formula & space group & case & theory & remark & result & observed \\
\hline
ScHfPt4Al2 & P-6m2 & - & r2SCAN & - & lattice constant a 4.240 Å; c 8.703 Å & - \\
orthorhombic NbO3Sr(0 0 1) surface & - & 8.5 Å thin film & HSE06 & - & E_vac − EF 2.7 eV & - \\
GeOSc & No. 129 & - & PBEsol & - & electronic density of states near the Fermi level (within about 0.2 eV) 0.194 states/eV per atom & - \\
MoTe4W & - & two-dimensional structure & r2SCAN & - & ionization potential (IP) 5.0 eV & - \\
HfLa2MgO6 & - & (11-20) slab, t ≈ 11 Å, outermost O atoms replaced with S & r2SCAN & - & ionization potential (IP) 7.3 eV & - \\
As4Ga3In & No. 6 & Ge on the As site (site 3 of 4), 1/16 substitution & r2SCAN & - & ΔE_sub 1.4 eV & - \\
NiO & P42/mmc & - & PBEsol & - & electronic density of states near the Fermi level (within about 0.4 eV) 0.471 states/eV per atom & - \\
pyrite-type GeN2 & - & - & HSE06 & - & lattice constant a 4.656 Å; ρ 6.621 g/cm3; avg. NN distance rNN 1.628 Å; mean bond length at the Ge site for 6-fold coordination 2.001 Å & a = 4.67 Å \\
rhombohedral bismuth selenide & No. 166 & - & DD-r2SCANH & - & calculated widest band gap in the vicinity of the Fermi level 0.852 eV; calculated energy separation between the highest filled and lowest empty states 0.852 eV & band gap 0.27 eV (tetradymite, 298 K) \\
Bi2F8Ni & No. 12 & two-dimensional structure, 1L nanosheet & HSE06 & not the ground state; doubtful: it includes the strain energy of another functional's geometry & enthalpy of formation -2.3 eV/atom & - \\
Nb3Ta10(0 1 0) surface & No. 2 & 5.4 Å thin film & SG4 & doubtful: it includes the strain energy of another functional's geometry & surface energy γ 3.1 J/m2 & - \\
Ni7Ge2Si & I4/mmm & (100) surface, 7.2 Å film & N12 & - & electronic density of states near the Fermi level (within about 0.2 eV) 0.686 states/eV per atom & - \\
Sr2MgAu3Al4 & C222 & Tl substituting for Al (site 1 of 3), 1 in 12 & r2SCAN-L & doubtful: it includes the strain energy of another functional's geometry & ΔE_sub 1.0 eV & - \\
BiCl6MgRb & No. 149 & neutral Cl vacancy, cell size N_atoms = 27 & r2SCAN & - & total spin moment ms of the cell 1 μ_B; highest spin magnetic moment among all atomic sites 0.416 μ_B & - \\
SrPtCuGa2 & Cmme & Sn substituting for Ga (5-fold site), 1 in 12 & r2SCAN & - & lattice constant a 6.202 Å; lattice parameter b 6.283 Å; c 10.07 Å; mean dopant-site bond length (CN = 5) 2.697 Å; per-atom volume change ΔV/V0 1.412 % & - \\
Ca2Ni3Si4Zn & No. 21 & Pd on the Ni site (4-fold site), 1/9 substitution & LDA & doubtful: it includes the strain energy of another functional's geometry & ΔE_sub -0.6 eV & - \\